Calculated properties

WC gives zinc-blende CdTe a volume of 33.9 Å³/atom. Experimentally, CdTe (F-43m) has a volume of 34.01 Å³/atom (diffraction).

r²SCAN gives NbW$_{2}$Ge$_{3}$Si$_{3}$ (space group #107) (under biaxial strain of -2% in the (100) plane) a volume of 14.2 Å³/atom.

PBEsol gives ZrSi$_{3}$C$_{2}$Ge$_{2}$ (space group #160) a volume of 14.8 Å³/atom.

r²SCAN gives Au2NaClBr2 (space group P3m1) (at 2 GPa) a volume of 22.5 Å³/atom.

MACE-MPA-0 (machine-learned potential) predicts that AgCoAl (space group #107) has a volume of 14.1 Å³/atom.

MACE-MPA-0+D3(BJ) (machine-learned potential) gives AgCl (space group P63mc) a volume of 26.7 Å³/atom. When AgCl (Fm-3m) is measured, the volume is 21.33 Å³/atom (diffraction).

MACE-MPA-0 (machine-learned potential) gives Fe$_{2}$CoNi (space group #123) (under biaxial strain of +0.5% in the (001) plane) a volume of 11.7 Å³/atom.

Stillinger-Weber (force field) predicts that Cd$_{5}$Zn$_{2}$SSe$_{6}$ (space group #160) has a volume of 25.7 Å³/atom.